compound & space group & case & experiment & method & remark & result \\
\hline
MgTi$_{3}$Co$_{4}$ (0001) surface & R$\bar{3}$m & - & - & PET-MAD, on structures that it relaxed and DFT didn't & on the Co side of (0001) & barrier to splitting gaseous N2 by a learned potential, which relaxed the structures 0.00 eV \\
BaGa$_{2}$Si$_{2}$O$_{8}$ & C2/c & - & - & HSE & - & calculated band gap 6.00 eV \\
Co$_{16}$Si$_{15}$Bi & Fm$\bar{3}$m & - & - & r²SCAN & - & volume 11.1 Å³/atom \\
TiTaRe$_{2}$ (210) surface & Fm$\bar{3}$m & - & - & r²SCAN & - & surface energy 3.59 J/m2 \\
Ga$_{2}$GeTe & I$\bar{4}$2d & - & - & HSE & - & calculated least direct gap 1.13 eV; calculated band gap with spin-orbit coupling 0.95 eV \\
PbBi$_{2}$TeSe$_{3}$ & P2$_{1}$/m & - & - & r²SCAN+rVV10 & - & bulk modulus 37 GPa \\
La$_{12}$Ag$_{3}$InGe$_{4}$S$_{28}$ (01$\bar{1}$1) surface & P3 & - & - & r²SCAN & - & surface energy 0.51 J/m2 \\
wurtzite CdTe & P63mc & - & CdTe (F-43m): hole mass = 0.72 m_e & r²SCAN+rVV10, averaged at 300 K & - & mean hole mass 0.85 mₑ \\
cobalt monogermanide (CoGe) & Pm$\bar{3}$m & - & - & r²SCAN & - & bulk modulus 176 GPa \\
Ba$_{2}$BiInS$_{5}$ & Cmc2$_{1}$ & - & band gap = 1.55 eV (UV-vis-NIR optical absorption) & DD-r²SCANH with spin-orbit coupling & - & calculated band gap 2.45 eV \\
Li5Ti7O16 & Pnnm & neutral O vacancy & - & r²SCAN & - & change of the net moment by a vacancy 0.81 μB \\
W5Si3-type pentavanadium trisilicide & - & - & shear modulus = 101 GPa, Young's modulus = 257 GPa (D8m) & r²SCAN & - & shear modulus 130 GPa; Young's modulus 323 GPa \\
Ca$_{2}$GdO$_{3}$ (10$\bar{1}$1) surface & P$\bar{3}$m1 & - & - & r²SCAN & - & work function 3.13 eV \\
Pd$_{5}$SnSi (001) surface & P4/mmm & - & - & r²SCAN & - & adsorption energy of H by r2SCAN -0.46 eV; adsorption energy of O by r2SCAN 0.96 eV; adsorption energy of H less that of O by r2SCAN -1.43 eV \\
Sr$_{16}$V$_{7}$WO$_{32}$ & P$\bar{1}$ & - & - & r²SCAN+U & the magnetic order is undecided & largest atomic moment 1.00 μB; magnetisation 0.14 T; size of the spin polarisation at Fermi level 100 %; lead of parallel spins over the best other order 0.0 meV per magnetic atom \\
LaAgPb & P6$_{3}$mc & - & - & r²SCAN & - & formation energy -0.62 eV/atom \\